Calculated properties

Experimentally, CaSnO3 (R-3) has a band gap of 4.4 eV (powder, optical absorption). Within HSE, CaSnO3 (R-3) is found to have a calculated band gap of 4.8 eV.

Within r²SCAN, ScNb5Mo6 intermetallic (Immm, orthorhombic) is found to have an unscreened intraband plasma energy of 5.90 eV, a smallest eigenvalue of the unscreened plasma frequency tensor of 5.42 eV, a lowest plasmon frequency of 10.88 eV, a plasmonic figure of merit −ε′/ε″ at 633 nm of 0.21, an α_s (opaque sample) of 31 % and a T_lum (film thickness 10 nm) of 22 %.

Pd3AuSb (C2/c) was studied in r²SCAN, where its plasma frequency equals 5.14 eV, its square root of the mean-square Fermi velocity equals 6.09 ×10⁵ m/s, its ρ_0λ product equals 12.3 ×10⁻¹⁶ Ω m², its minimum plasma energy ħω_p equals 3.60 eV, its maximum plasma frequency equals 6.09 eV and its product of resistivity and electron mean free path along the most favourable axis equals 8.97 ×10⁻¹⁶ Ω m².

the nickel iron oxide Ni2FeO4 (Fd-3m, cubic) was studied in r²SCAN+U (remark: metallic, and in good metals electrons carry most of the heat), where its electronic thermal conductivity at 300 K from the Wiedemann–Franz law (PBEsol) equals 2.3 W/m-K, its ratio of bulk modulus to shear modulus equals 3.46, its longitudinal sound velocity equals 6.92 km/s, its transverse acoustic velocity equals 3.16 km/s, its average acoustic velocity equals 3.56 km/s, its characteristic Debye temperature Θ equals 492 K and its minimum lattice thermal conductivity κ_min equals 1.6 W/m-K.

Pt3CuB (C2/m) was studied in r²SCAN, where its imaginary dielectric function ε_2 (interband only) at 0.5 eV equals 79, its imaginary dielectric function ε_2 (interband only) at 0.75 eV equals 57, its imaginary dielectric function ε_2 (interband only) at 1 eV equals 36, its imaginary dielectric function ε_2 (interband only) at 1.25 eV equals 29, its imaginary dielectric function ε_2 (interband only) at 1.5 eV equals 26 and its imaginary dielectric function ε_2 (interband only) at 2 eV equals 16.

TiGeTe6 (C2/m) was studied in r²SCAN+rVV10, where its elastic stiffness constant C46 equals -3.4 GPa.

the strontium rhodium antimonide SrRh2Sb2 (P4/nmm, tetragonal) was studied in r²SCAN, where its ρ × λ (worst axis) equals 59.2 ×10⁻¹⁶ Ω m².

C6H10Br2Cl2CuN8 (P21/c) was studied in r²SCAN+rVV10 shifted to the HSE06 gap, where its calculated blueshift of the absorption onset from the bandgap equals 0.36 eV, its direct absorption edge (α = 10 μm⁻¹) equals 2.84 eV, its optical absorption coefficient for vertical transitions at a wavelength of 589 nm equals 0.00 per μm and its limiting efficiency of a 0.5-micrometre-thick solar cell based on the direct absorption spectrum equals 5.4 %.

Zr7Cs2CCl18 (R-3, rhombohedral) was studied in HSE, where its largest sphere-integrated Zr moment magnitude equals 0.57 μ_B.

ZnFe3P4O14 (P21/c, monoclinic) was studied in r²SCAN+U, where its magnetic polarization J equals 0.20 T.

Within r²SCAN+U+rVV10, the thallium silver manganese chloride Tl3AgMn2Cl8 (P-3m1, trigonal) is found to have a VB1–VB2 splitting in the spin channel of the VBM of 0.18 eV.

Within r²SCAN, TiVWMo (F-43m) is found to have a real part of the dielectric function at 633 nm of 3.6 and an imaginary dielectric function ε_2(633 nm) of 23.

the rubidium lead zirconium selenide Rb2PbZrSe4 (P2/m, monoclinic) was studied in r²SCAN+rVV10, where its effective mass of holes at 4° to the a-axis equals 0.23 m_e, its m_h* (∥ b) equals 0.41 m_e and its hole effective mass at 4° from the normal to the ab plane equals 2.5 m_e.

Mn12O7F17 (P1, triclinic) was studied in r²SCAN+U, where its plasma frequency equals 0.36 eV, its square root of the mean-square Fermi velocity equals 0.68 ×10⁵ m/s, its ρ_0λ product equals 286 ×10⁻¹⁶ Ω m², its minimum plasma energy ħω_p equals 0.22 eV, its maximum plasma frequency equals 0.49 eV and its product of resistivity and electron mean free path along the most favourable axis equals 175 ×10⁻¹⁶ Ω m².

Ni3Ir intermetallic (Imm2, orthorhombic) was studied in r²SCAN, where its Ni 3d projected DOS at the Fermi level (states/eV per Ni atom) equals 1.33 and its Ir 5d projected DOS at the Fermi level (states/eV per Ir atom) equals 1.01.

the nickel vanadium sulfide Ni3V2S8 (Pbam, orthorhombic) was studied in r²SCAN, where its energy separation between the two highest valence bands equals 0.00 eV.

HfGeS4 (Cmc21, orthorhombic) was studied in r²SCAN+rVV10, where its elastic stiffness constant C44 equals 16.1 GPa, its elastic stiffness constant C55 equals 32.9 GPa and its elastic stiffness constant C66 equals 17.8 GPa.

RbLiPbCl6 (P312) was studied in r²SCAN+rVV10, where its electric field gradient V_zz at Rb equals -2.82 ×10²¹ V/m², its asymmetry parameter η of the Rb EFG tensor equals 0.00, its Rb NQCC (absolute value) equals 9.11 MHz, its maximum rubidium nuclear quadrupole resonance (NQR) frequency equals 4.55 MHz, its electric field gradient V_zz at Li equals 0.00 ×10²¹ V/m² and its electric field gradient V_zz at Pb equals -0.52 ×10²¹ V/m².

Cu2SiTe2Se (Cmc21) was studied in r²SCAN, where its elastic stiffness constant C11 equals 105 GPa, its elastic stiffness constant C12 equals 46.0 GPa, its elastic stiffness constant C13 equals 33.3 GPa, its elastic stiffness constant C22 equals 103 GPa, its elastic stiffness constant C23 equals 32.1 GPa and its elastic stiffness constant C33 equals 122 GPa.

Within r²SCAN+rVV10, YAlSe3 (Pm) is found to have a linear pressure coefficient of E_g of -67.9 meV/GPa, a calculated bandgap volume deformation potential α_V of 2.11 eV, a calculated direct band gap deformation potential ∂E_g,dir/∂ln V of 3.04 eV and an incompressibility K of 31.0 GPa.

Within r²SCAN+rVV10, the rubidium potassium thallium chloride RbKTlCl3 (P21/m, monoclinic) is found to have an average Rb Bader charge of 0.86 e, an average K Bader charge of 0.85 e, an average Tl Bader charge of 0.68 e and an average Cl Bader charge of -0.80 e.

Within r²SCAN+U, Sr2YCu3O6 (P4/mmm) is found to have a total magnetic moment per atom of 0.0 μB/atom.

Within r²SCAN, Zr4ZnSn intermetallic (P4/mcc, tetragonal) is found to have an imaginary dielectric function ε_2 (interband only) at 3 eV of 13 and an imaginary dielectric function ε_2 (interband only) at 5 eV of 9.0.

Within r²SCAN+rVV10, the francium lithium copper chloride FrLiCu2Cl4 (I222, orthorhombic) is found to have an electron effective mass along [100] of 0.49 m_e, a b-axis electron effective mass of 0.57 m_e and a m_e* along c of 0.77 m_e.